Simulation summary

cubic Ta3NbCo4Ge4 (space group #215) by HSE12 => lowest ω_opt(Γ) (< 0 if imaginary) 120.4 cm^-1
β-V2O5, -2.4% biaxial strain in the (001) plane by HSE06+D3(BJ) => average volume per atom 11.0 Å3/atom; vs observed: unstrained V2O5 (Pmmn): volume = 12.80 Å³/atom (292 K, diffraction)
CsS (space group P-6m2) by hybrid DFT (HSE06) => average volume per atom 40.4 Å3/atom; vs observed: CsS (Immm): volume = 43.97 Å³/atom (diffraction)
cubic CuSnBi (space group #216) by DFT-PBEsol (remark: without LO-TO splitting) => highest optical phonon frequency at Γ 113 cm^-1
tetragonal ordered PtAl0.5Ga0.5 (space group #123) by DFT (LDA) (remark: doubtful: it includes the strain energy of another functional's geometry) => PtAl–PtGa mixing energy (Pm-3m endmembers as reference) 10.74 meV atom⁻¹
rhombohedral In4NAs3 (space group #160), -0.8% biaxial strain in the (0001) plane by DFT-PBEsol => average volume per atom 24.5 Å3/atom
tetragonal KGaO2 (space group #122) by SevenNet-0 (machine-learned potential) => lowest ω_opt(Γ) (< 0 if imaginary) 84.88 cm^-1
TiRh2Al3 (space group P4/mmm) by DFT-PBEsol => heat of formation -0.85 eV atom⁻¹
Ge3Sn3S4Se2 (space group P3m1) by DFT (LDA) => average volume per atom 21.8 Å3/atom
monoclinic Zn2Y2Cu2As3P (space group #8) by hybrid DFT (HSE06) => calculated smallest direct gap 0.534 eV, harmonic mean of the directional hole effective masses 0.181 m0
tetragonal Pd5Al7 (space group #107) by HSE03 => average volume per atom 16.6 Å3/atom
rhombohedral AlB3N3Sb (space group #160) by DFT (r2SCAN) => electronic DOS in a window of about ±0.2 eV centered on the Fermi energy 0.144 states/eV per atom
rhombohedral AlGa4PAs4 (space group #160), at 2 GPa by DFT-PBEsol => average volume per atom 21.6 Å3/atom
orthorhombic MgYNO (space group #26) by SevenNet-0 (machine-learned potential) => incompressibility 114 GPa
orthorhombic TaTiGe (space group #69) by DFT-PBEsol => incompressibility 178 GPa
tetragonal CdCoOS (space group #129) by WC (remark: doubtful: it includes the strain energy of another functional's geometry) => heat of formation -0.51 eV atom⁻¹
monoclinic AcAg2BSe2S2 (space group #5) by vdW-DF2 => calculated bandgap 0.30 eV
tetragonal Pb2GeS2Se (space group #139) by DFT-PBEsol => elastic modulus C33 136.0 GPa, elastic modulus C44 12.44 GPa, Poisson's ratio (Voigt–Reuss–Hill average) 0.289, longitudinal wave speed cL in a polycrystal 3.669 km/s, speed of sound (shear waves, polycrystal) 1.998 km/s, θD from the mean sound velocity 229.0 K
Ti2SnN (space group R-3m) by HISS => average volume per atom 14.4 Å3/atom
monoclinic Sn2PtS4Se2 (space group #12), -0.5% biaxial strain in the (100) plane by rev-vdW-DF2 => E_strain 0.248 meV atom⁻¹, average in-plane stress (σxx + σyy)/2 (tensile > 0) -0.345 GPa
Mg4SeTe3 (space group I-42m), +1.6% biaxial strain in the (001) plane by DFT (LDA) => average volume per atom 30.6 Å3/atom
rhombohedral In4NPAs2 (space group #160), +2% uniaxial strain along [1-100] by hybrid DFT (HSE06) => calculated bandgap 0.00 eV
orthorhombic ZrAu (space group #51) by vdW-DF3-opt1 (remark: doubtful: it includes the strain energy of another functional's geometry) => heat of formation -0.55 eV atom⁻¹
tetragonal Ba5Sb2OS (space group #123) by LDA (VWN) => calculated smallest direct gap 0.518 eV